[HISS] Ba2LaTaO6 in R-3: theoretical width of the largest electronic gap close to EF = 5.929 eV, theoretical gap between the highest occupied and lowest unoccupied levels = 5.929 eV
[hybrid DFT (HSE06)] monoclinic NaAgV₂O₄F₄ in P2/c, zirconium at the vanadium position, site fraction 1/8: theoretical width of the largest electronic gap close to EF = 1.542 eV, theoretical gap between the highest occupied and lowest unoccupied levels = 1.363 eV, total spin magnetic moment of the cell = 1 μB, largest single-site spin moment (m_max) = 0.414 μB
[hybrid DFT (HSE06)] monoclinic Y₃Sc₂AlN₆ (yttrium scandium aluminum nitride) in C2/m: theoretical width of the largest electronic gap close to EF = 1.196 eV, theoretical gap between the highest occupied and lowest unoccupied levels = 1.196 eV
[hybrid DFT (HSE06)] orthorhombic Zr₃WN₆ (zirconium tungsten nitride) in Cmc2₁, neutral missing zirconium atom (site 2 of 2), cell size N_atoms = 40: theoretical width of the largest electronic gap close to EF = 1.639 eV, theoretical gap between the highest occupied and lowest unoccupied levels = 1.639 eV
[TASK] tetragonal Sr₂HFCl₂ in P4̄m2, neutral missing strontium atom, cell size N_atoms = 24 (remark: doubtful): theoretical width of the largest electronic gap close to EF = 2.814 eV
[mTASK] trigonal ordered In₀.₂₅Al₀.₇₅P₀.₂₅As₀.₇₅ in P3m1, selenium at the phosphorus position (next to 3 Al and 1 In), site fraction 1/6: theoretical width of the largest electronic gap close to EF = 1.998 eV, theoretical gap between the highest occupied and lowest unoccupied levels = 0.000 eV
[DFT (r2SCAN)] cubic SiN₂ in Pa3̄, magnesium at the silicon position, site fraction 1/16: theoretical width of the largest electronic gap close to EF = 5.355 eV, theoretical gap between the highest occupied and lowest unoccupied levels = 0.000 eV
[hybrid DFT (HSE06)] rhombohedral ordered Mg₀.₅Cd₀.₂₅Zn₀.₂₅Te in R3m, neutral tellurium antisite on the cadmium site, cell size N_atoms = 32: theoretical width of the largest electronic gap close to EF = 1.169 eV, theoretical gap between the highest occupied and lowest unoccupied levels = 1.169 eV
[hybrid DFT (HSE06)] tetragonal Ga₄SnSb₂Se in I4̄2m, bismuth at the antimony position, site fraction 1/10 (remark: doubtful): theoretical width of the largest electronic gap close to EF = 0.459 eV, theoretical gap between the highest occupied and lowest unoccupied levels = 0.459 eV
[HISS] monoclinic potassium pyrovanadate in C2/m: theoretical width of the largest electronic gap close to EF = 6.048 eV, theoretical gap between the highest occupied and lowest unoccupied levels = 6.048 eV
[hybrid DFT (HSE06)] tetragonal Ga₃Al₂N₂P₃ in I4̄m2: theoretical width of the largest electronic gap close to EF = 0.782 eV, theoretical gap between the highest occupied and lowest unoccupied levels = 0.782 eV
[hybrid DFT (HSE06)] InAl3P2Sb2 in R3m, Sn substituting for Sb (next to 4 Al), 1 in 8 (remark: doubtful): theoretical width of the largest electronic gap close to EF = 0.594 eV, total spin magnetic moment of the cell = 0.000 μB, largest single-site spin moment (m_max) = 0.000 μB
[DFT-LDA] palmierite-type Ba₃Nb₂O₈, antimony at the niobium position, site fraction 1/4: theoretical width of the largest electronic gap close to EF = 3.621 eV, theoretical gap between the highest occupied and lowest unoccupied levels = 3.621 eV
[r2SCAN+D3(BJ)] monoclinic ordered BiSbS₀.₅Te₂.₅ in Cm: theoretical width of the largest electronic gap close to EF = 0.542 eV, theoretical gap between the highest occupied and lowest unoccupied levels = 0.542 eV
[hybrid DFT (HSE06)] CrGaSe3 in P-1: theoretical width of the largest electronic gap close to EF = 1.410 eV, theoretical gap between the highest occupied and lowest unoccupied levels = 1.410 eV, largest single-site spin moment (m_max) = 3.147 μB
[hybrid DFT (HSE06)] 3R β-CuCNS in R3m: theoretical width of the largest electronic gap close to EF = 3.418 eV, theoretical gap between the highest occupied and lowest unoccupied levels = 3.418 eV; vs experiment: optical gap = 3.6 eV (β, p-type, absorption edge at 345 nm, diffuse reflectance)
[TASK] NaCl-type tin selenide, beryllium at the tin position, site fraction 1/27 (remark: doubtful: the cells may differ in a second way, such as a distortion that only some of them made, so their differences needn't come from the stated change): theoretical width of the largest electronic gap close to EF = 0.515 eV, theoretical gap between the highest occupied and lowest unoccupied levels = 0.515 eV; vs experiment: undoped SnSe (B29, Pnma): band gap = 0.88 eV
[DFT (r2SCAN)] trigonal FrMnO₆At in P312, neutral francium self-interstitial, cell size N_atoms = 27 (remark: not the ground state): theoretical width of the largest electronic gap close to EF = 0.725 eV, theoretical gap between the highest occupied and lowest unoccupied levels = 0.000 eV
[hybrid DFT (HSE06)] rhombohedral Cr₂CoGaO₆ (chromium cobalt gallium oxide) in R3, germanium at the cobalt position, site fraction 1/4: theoretical width of the largest electronic gap close to EF = 2.659 eV, theoretical gap between the highest occupied and lowest unoccupied levels = 0.135 eV, total spin magnetic moment of the cell = 31 μB, largest single-site spin moment (m_max) = 2.607 μB
[hybrid DFT (HSE06)] orthorhombic CaYCuTe₃ (calcium yttrium copper telluride) in Cmcm, barium at the yttrium position, site fraction 1/6: theoretical width of the largest electronic gap close to EF = 1.280 eV, theoretical gap between the highest occupied and lowest unoccupied levels = 0.000 eV
[HSE12] monoclinic lithium trivanadate in P2₁/m: theoretical width of the largest electronic gap close to EF = 3.442 eV, theoretical gap between the highest occupied and lowest unoccupied levels = 3.442 eV
[SG4] Cu2InGaS4 in I-42m: theoretical width of the largest electronic gap close to EF = 0.291 eV, theoretical gap between the highest occupied and lowest unoccupied levels = 0.291 eV
[HISS] tetragonal ordered ZnS₀.₅Se₀.₂₅Te₀.₂₅ in I4̄, arsenic at the selenium position, site fraction 1/5: theoretical width of the largest electronic gap close to EF = 1.718 eV, theoretical gap between the highest occupied and lowest unoccupied levels = 1.001 eV, total spin magnetic moment of the cell = 1 μB, largest single-site spin moment (m_max) = 0.350 μB
[r2SCANh] tetragonal ordered K₀.₅Na₀.₅MgBi in P4mm: theoretical width of the largest electronic gap close to EF = 1.065 eV, theoretical gap between the highest occupied and lowest unoccupied levels = 1.065 eV
[TASK] InPbClI₂, tellurium at the iodine position in a sheet, doped with 25% tellurium (remark: doubtful): theoretical width of the largest electronic gap close to EF = 0.937 eV
[hybrid DFT (HSE06)] monoclinic Al₆N₂P₃As in Cm, neutral lithium interstitial, cell size N_atoms = 36: theoretical width of the largest electronic gap close to EF = 1.173 eV, theoretical gap between the highest occupied and lowest unoccupied levels = 0.000 eV
[hybrid DFT (HSE06)] monoclinic Rb₂ThPbS₄ (rubidium thorium lead sulfide) in P2/m, bromine at the sulfur position (next to 1 Pb, 3 Rb and 2 Th), doped with 25% bromine (remark: doubtful: the cells may differ in a second way, such as a distortion that only some of them made, so their differences needn't come from the stated change): theoretical width of the largest electronic gap close to EF = 1.789 eV, theoretical gap between the highest occupied and lowest unoccupied levels = 0.000 eV
[DD-PBE0] rhombohedral Cd₄Hg₂SSe₅ in R3: theoretical width of the largest electronic gap close to EF = 0.846 eV, theoretical gap between the highest occupied and lowest unoccupied levels = 0.846 eV
[rVV10] monoclinic ordered PbSe₀.₅Te₀.₅ in P2/m, iodine at the selenium position (site 2 of 2), site fraction 1/6 (remark: doubtful: the cells may differ in a second way, such as a distortion that only some of them made, so their differences needn't come from the stated change): theoretical width of the largest electronic gap close to EF = 0.376 eV; vs experiment: undoped PbSe0.5Te0.5 (alloy, Fm-3m): band gap = 0.3 eV (300 K, optical gap)
[DFT (PBEsol)] tetragonal YAlO₂S in P4mm: theoretical width of the largest electronic gap close to EF = 3.398 eV, theoretical gap between the highest occupied and lowest unoccupied levels = 3.398 eV
[hybrid DFT (HSE06)] InGaAl4P6 in P3m1, Ge substituting for In, 1 in 4: theoretical width of the largest electronic gap close to EF = 1.828 eV, theoretical gap between the highest occupied and lowest unoccupied levels = 0.000 eV
[hybrid DFT (HSE06)] monoclinic niobium pentoxide in C2/m, chromium at the niobium position, site fraction 1/8: theoretical width of the largest electronic gap close to EF = 3.314 eV, theoretical gap between the highest occupied and lowest unoccupied levels = 3.314 eV, total spin magnetic moment of the cell = 1 μB, largest single-site spin moment (m_max) = 0.869 μB; vs experiment: undoped Nb2O5 (phase not stated): band gap = 3.4 eV (approximate)